sodium chloride in P6₃/mmc, no. 194, P6̄2m symmetry prior to optimization
functional: PET-OMat-S+D3(BJ) (machine-learned potential)
volume: 22.2 Å³/atom
expt.: NaCl (Fm-3m): volume = 22.42 Å³/atom (295 K, diffraction)

BaCd₂CSe in P3m1, no. 156
functional: PET-MAD-S 1.6+D3(BJ) (machine-learned potential)
remark: without LO-TO splitting
top optical phonon: 438 cm-1

NaAgIn₂S₄ in C2/m, no. 12
functional: GGA-PBEsol
energy of formation: -0.63 eV/atom

Ti₄W₃IrSi₈ in Pm, no. 6, P = 12 GPa
functional: DFT-LDA
volume: 13.1 Å³/atom

half-Heusler DyPtBi, +1% biaxial strain parallel to (001), zero out-of-plane strain
functional: r²SCAN
remark: doubtful: the cells may be in different spin or electronic states, so their differences needn't come from the stated change
net moment: 1.62 μB/atom

thorianite (thorium dioxide), biaxial ε_∥ = -1%, (001) plane
functional: r2SCANh+SOC
computed smallest direct gap: 5.883 eV
expt.: unstrained ThO2 (Fm-3m): band gap = 5.5 eV (approximate)

TiTa₃Nb₂C₃ in Cm, no. 8, biaxial ε_∥ = +1%, (001) plane
functional: r²SCAN
density of states within about 0.2 eV of the Fermi level: 0.426 states/eV per atom
energy relative to the unstrained cell: 4.058 meV/atom
mean in-plane stress, positive in tension: 4.468 GPa

NiPdGeSi in Pmn2₁, no. 31
functional: PW91
density of states within about 0.2 eV of the Fermi level: 0.297 states/eV per atom

GeBi₂Sb₂Te₇ in P3̄m1, no. 164
functional: rev-vdW-DF2
energy of formation: -0.16 eV/atom

AlBNP in P6̄m2, no. 187
functional: DFT-LDA
bulk modulus: 85 GPa

TiNbMoAl in F4̄3m, no. 216
functional: revTPSS
remark: doubtful
density of states within about 0.2 eV of the Fermi level: 0.340 states/eV per atom
mean Fermi velocity: 2.214 10⁵ m/s

KNbH₃ in Pm3̄m, no. 221, biaxial ε_∥ = +2%, (111) plane
functional: PET-OMAD-S (machine-learned potential)
volume: 12.4 Å³/atom

NaLiTa₂O₆ in R3, no. 146
functional: SCAN
computed band gap: 3.79 eV

CuHg3S4 in Pmm2, -2% biaxial strain in the (010) plane
functional: GGA-PBE
density of states within about 0.2 eV of the Fermi level: 0.385 states/eV per atom

NbTi₅O₁₂ in C2/m, no. 12, biaxial ε_∥ = -0.8%, (001) plane
functional: GFN1-xTB (tight binding)
volume: 9.3 Å³/atom

Ru₇B₃ in P6₃mc, no. 186, biaxial ε_∥ = -1%, (101̄0) plane
functional: GGA-PBEsol
computed band gap: 0.00 eV
expt.: unstrained Ru7B3 (P63mc): band gap = 0 eV (a metal, no gap)

VNi₃Te₈, 2D sheet
functional: DFT-LDA
remark: not the ground state
net moment: 0.04 μB/atom

Cd₄SiS₆ in Cc, no. 9, [010]–[100] shear strain: +3.6%
functional: vdW-DF-cx
computed band gap: 1.45 eV
expt.: unstrained Cd4SiS6 (monoclinic, Cc): band gap = 2.75 eV

GeSiCSn in Pmn2₁, no. 31, +1.5% uniaxial deformation along [100]
functional: GGA-PBEsol
remark: doubtful
energy relative to the unstrained cell: 2.150 meV/atom

YB6 in Pm-3m
functional: SCAN
density of states within about 0.2 eV of the Fermi level: 0.119 states/eV per atom

TiMo₂SnS₈ in C2/m, no. 12
functional: PET-OMat-S (machine-learned potential)
bulk modulus: 39 GPa

cubic cesium hexafluoroaluminate, +1% uniaxial deformation along [111]
functional: HSE
computed band gap: 8.71 eV

Li₂MgGa in P6₃/mmc, no. 194
functional: GGA-PBEsol
remark: without LO-TO splitting
top optical phonon: 386 cm-1

InB₄N₅ in R3m, no. 160
functional: r²SCAN
remark: doubtful: a label or description may not fit the structure that was computed
mean distance from the In site to its 4 nearest neighbours: 2.530 Å

lead titanate in R3m, no. 160, +2% uniaxial deformation along [0001]
functional: r²SCAN
energy relative to the unstrained cell: 2.455 meV/atom
uniaxial stress, positive in tension: 3.536 GPa

Cd₂HgF₆ in Immm, no. 71
functional: HSE
computed band gap: 4.01 eV

Na₂CoAlO₄ in C2/m, no. 12, -1.6% uniaxial deformation along [001]
functional: GGA-PBEsol
longest distance from Co to its first shell of neighbours: 1.941 Å
mean transverse strain: 0.343 %

Sc₂GaAl₃N₆ in Cm, no. 8, uniaxial strain ∥ [100]: +1%, transverse dimensions constant
functional: GGA-PBEsol
mean electron mass: 0.44 m_e

Bi₂Te in P4/nmm, no. 129
functional: r2SCAN+D3(BJ)
density of states within about 0.2 eV of the Fermi level: 0.544 states/eV per atom

ordered Ga₀.₅Al₀.₅As in P3m1, no. 156, biaxial ε_∥ = +2.4%, (0001) plane
functional: CHGNet 0.3.0 (machine-learned potential)
energy relative to the unstrained cell: 5.103 meV/atom
mean in-plane stress, positive in tension: 1.362 GPa

Cs₂PbSnCl₆ in P4/mmm, no. 123, at the lattice parameters of Cs₂PbSnBr₆
functional: GGA-PBE
mean distance to the nearest neighbour: 3.198 Å
mean distance from the Cl site to its 2 nearest neighbours: 2.981 Å

Zn₂Ta₂O₇ in Fd3̄m, no. 227
functional: r²SCAN
computed smallest direct gap: 2.614 eV